Calculated properties

DFT-r2SCAN predicts that BaS2 (C2/c) has a calculated largest eigenvalue gap in the neighborhood of the Fermi level of 1.953 eV and a calculated energy gap between occupied and unoccupied states of 1.953 eV. Measurements on BaS2 (C2/c) find an optical gap of 2.7 eV (give or take 0.1, taken as an indirect gap, at room temperature, from a Tauc plot of transmittance, on a polycrystalline film).